Benchmark for Li2Mg2(SO4)3 (Pbcn)

Volume. Calculations give 11.91 Å³/atom with r2SCAN meta-GGA. In the lab it is 11.87 Å³/atom (diffraction).